Computed values

Formula  Space group  Case  observed  Method  Remark  Result
ordered Sr0.75Ca0.25S  Pm-3m  -  -  HSE06  -  calculated band-gap energy 3.45 eV
SnCl2  C2/m  +2.4% biaxial strain in the (100) plane, other dimensions held  unstrained SnCl2 (Pnma): band gap 3.9 eV  HSE06  -  calculated band-gap energy 2.81 eV
CoGeSTe  Cm  -  -  optB86b-vdW  -  electronic DOS in a window of about ±0.2 eV centered on the Fermi energy 0.524 states/eV per atom
SnPtS3Te  P3m1  -  -  rVV10  -  bulk modulus B 37 GPa
Cu4As  I4/m  -  -  LDA  -  electronic DOS in a window of about ±0.2 eV centered on the Fermi energy 0.289 states/eV per atom
Ba2HfTiRh2P4  C222  -  -  vdW-DF  -  ΔHf -1.15 eV atom⁻¹
Heusler ScCu2In  Fm-3m  -  volume 16.09 Å³/atom (diffraction)  BLYP  -  mean atomic volume 17.3 Å^3/atom
Sc5SbBi4  Immm  -  -  LDA  -  electronic DOS in a window of about ±0.2 eV centered on the Fermi energy 0.193 states/eV per atom
Ca2LaN2  R-3m  -  -  r²SCAN+rVV10  -  mean atomic volume 22.0 Å^3/atom
RuRh2Ga3  P4/mmm  -  -  r2SCAN  -  mean atomic volume 13.5 Å^3/atom
CsRb3Tl2Ag2Te4  Pm  -  -  LDA  -  calculated band-gap energy 1.23 eV
InClBr2  P1  -  -  optB86b-vdW  -  calculated band-gap energy 2.63 eV
BiTeF  P3m1  +0.8% uniaxial strain along [11-20]  -  rVV10  -  lowest ω_opt(Γ) (< 0 if imaginary) 75.08 cm⁻¹
ordered Sn0.125Si0.875  P-4m2  +2.4% biaxial strain in the (001) plane  -  r2SCAN  -  relative change in the (001) interplanar spacing -1.843 %
TaMo3  Immm  -  -  r²SCAN+SOC  -  electronic DOS in a window of about ±0.4 eV centered on the Fermi energy 0.483 states/eV per atom
ScIrGa2  Cmcm  -  -  HSE06  -  lowest ω_opt(Γ) (< 0 if imaginary) 78.49 cm⁻¹
MnTiF6  Fm-3m  -  -  PET-OMat-S (machine-learned potential)  without LO-TO splitting  highest Γ-point phonon frequency 617 cm⁻¹
Ti6In2O  P-3m1  -  -  MACE-MPA-0 (machine-learned potential)  -  ΔHf -0.77 eV atom⁻¹
MgTlBiCl6  P312  -  -  RS-DDH  -  calculated Eg^dir 5.700 eV
CaAl2S4  R-3m  -  -  HSE06+D3(BJ)  -  mean atomic volume 21.4 Å^3/atom
VSTe  P3m1  -  -  rVV10  -  bulk modulus B 33 GPa
CsSc2F7  Cmmm  -  -  TASK  doubtful  effective mass of electrons 3.00 m0
CaZnSi  P4/nmm  -  -  PBEsol  -  bulk modulus B 61 GPa
AgGaSiSe4  I-4  -  -  r2SCAN  -  effective mass of electrons 0.22 m0